[PBE] Cd6S4TeSe (space group C222, #21): volume = 28.2 Å³/atom
[PBE+D3(BJ)] ordered Sb2Se1.5Te1.5 (space group P-1, #2) (remark: doubtful: the k-points may have missed a band edge, or a crossing of bands): computed widest gap near the Fermi level = 0.234 eV, computed gap between filled and empty levels = 0.234 eV [experimental value: Sb2Se1.5Te1.5 (alloy): optical gap = 0.09 eV (optical properties)]
[PBEsol] Zr3ClF5, atomically thin sheet (remark: doubtful): ionization potential = 4.19 eV
[PET-OMat-S+D3(BJ) (machine-learned potential)] HfSiC2 (space group P63mc), (10-10) surface, 14.6 Å film: surface energy = 1.40 J/m2
[PBE+D3(BJ)] ordered Bi2Se0.5S0.5 (space group P-3m1, #164), neutral bismuth-site vacancy (VBi) (next to 3 Bi and 3 S), 36-atom cell: density of states within about 0.4 eV of the Fermi level = 0.407 states/eV per atom
[revPBE] TaN (space group P-62m), (10-10) surface, 7.4 Å film (remark: doubtful: it includes the strain energy of another functional's geometry): surface energy = 2.59 J/m2
[SevenNet-l3i5 (machine-learned potential)] K3RbTa4O12 (space group C2): transverse speed of sound in a polycrystal = 2.214 km/s, elastic Debye temperature = 289.7 K
[r2SCAN] W4Ni (space group Fmmm): volume = 14.9 Å³/atom
[HSE06@PBE] GeBiSbTe4 (space group R3m, #160), atomically thin sheet, 1 layer (remark: doubtful): ionization potential = 4.87 eV
[rev-vdW-DF2] hafnium(III) nitride(10-10) surface (space group P63/mmc, #194), 10.8 Å film (remark: doubtful: it includes the strain energy of another functional's geometry): surface energy = 2.47 J/m2
[PBE] Mg2ZnO3 (space group C2/c, #15): lattice constant a = 5.245 Å, lattice constant b = 9.064 Å, lattice constant c = 5.249 Å
[r2SCAN] cadmium thiochromite (space group I41/amd, #141), iron replacing cadmium (FeCd), 1 in 4: net spin moment of the cell = 28 μB, largest spin moment on one atom = 3.419 μB
[HSEsol] HfPtSSe3 (space group Cm, #8), atomically thin sheet, 4 layers: computed band gap = 0.93 eV
[PBEsol+D3(BJ)] InCu3O2(0001) surface (space group R-3m, #166), 6.5 Å film: electron affinity = 3.89 eV
[PBE] Cu3Au-type PtCu3, lead replacing platinum (PbPt), 25% Pb: density of states within about 0.4 eV of the Fermi level = 0.271 states/eV per atom
[PBEsol] ordered Hf0.5Zr0.5O2(100) surface (space group P21, #4), 15.1 Å film: ionization potential = 7.09 eV
[PBE] ordered Ba1.25Sr0.75ZnS3 (space group Pm, #6): density = 4.217 g/cm³, mean distance to the nearest neighbour = 2.616 Å, lattice constant a = 8.790 Å, lattice constant b = 4.202 Å, lattice constant c = 17.01 Å, β of the conventional cell = 90.31 °
[rev-vdW-DF2] TaMoSe3Te (space group P3m1, #156), antimony replacing selenium (SbSe) (site 2 of 3), 3.7% Sb (remark: doubtful: the cells may differ in a second way, such as a distortion that only some of them made, so their differences needn't come from the stated change): density of states within about 0.4 eV of the Fermi level = 0.381 states/eV per atom
[PBEsol] Al2GaBNP3 (space group Amm2, #38), neutral gallium-site vacancy (VGa), 32-atom cell: computed widest gap near the Fermi level = 0.786 eV, computed gap between filled and empty levels = 0.000 eV
[HSE06@PBE] ordered Ge0.5Si0.5O2(100) surface (space group Pmn21, #31), 4.2 Å film: electron affinity = 6.49 eV
[PBE] ordered YAl1.5In1.5N4 (space group R-3m, #166): electron effective mass = 0.44 m_e
[PBE] MgZn2O3 (space group P21, #4), neutral zinc-site vacancy (VZn) (site 1 of 2), 24-atom cell: computed widest gap near the Fermi level = 1.599 eV, computed gap between filled and empty levels = 0.000 eV [experimental value: MgZn2O3 (alloy, P63mc): band gap = 3.99 eV (film, optical transmission)]
[PBEsol] ordered ZrGe0.5Si1.5O6 (space group P2, #3): mean electronic relative permittivity = 2.947, long-wavelength refractive index (mean over directions) = 1.717
[r2SCAN] yttrium sesquioxide, film, in (100) orientation,, about 11 Å thick: electron affinity = 1.33 eV
[PBE] trilithium bismuthide(10-11) surface (space group P63/mmc, #194), 11.2 Å film: mean distance to the nearest neighbour = 2.731 Å, distance between the film's outermost nuclei = 12.48 Å, shortest distance between two atoms = 2.655 Å
[rev-vdW-DF2] MoReS4 (space group Cc, #9), atomically thin sheet, 2 layers: density of states within about 0.2 eV of the Fermi level = 0.551 states/eV per atom
[PBEsol] CoAu3 (space group Pm-3m, #221) (remark: not the ground state): density = 17.33 g/cm³, mean distance to the nearest neighbour = 2.803 Å, lattice constant a = 3.964 Å, mean distance from Au to its 12 nearest neighbours = 2.803 Å, mean distance from Co to its 12 nearest neighbours = 2.803 Å
[PET-MAD-S 1.6 (machine-learned potential)] SnSi4C5 (space group R3m), Ge substituting for Si (site 4 of 4), 1 in 16: substitution energy = 1.27 eV
[PET-OMat-S (machine-learned potential)] In2NP(11-20) surface (space group P3m1, #156), 3.9 Å film: surface energy = 0.37 J/m2
[HSE06] ordered HfSe1.5S0.5, atomically thin sheet: electron affinity = 4.85 eV
[PET-MAD-S 1.6 (machine-learned potential)] MoGeSi(100) surface (space group I4mm, #107), 6.6 Å film: surface energy = 2.36 J/m2
[LAK] Ge2TiSiN4O2 (space group P1, #1) (remark: doubtful: it includes the strain energy of another functional's geometry): formation energy = -1.32 eV/atom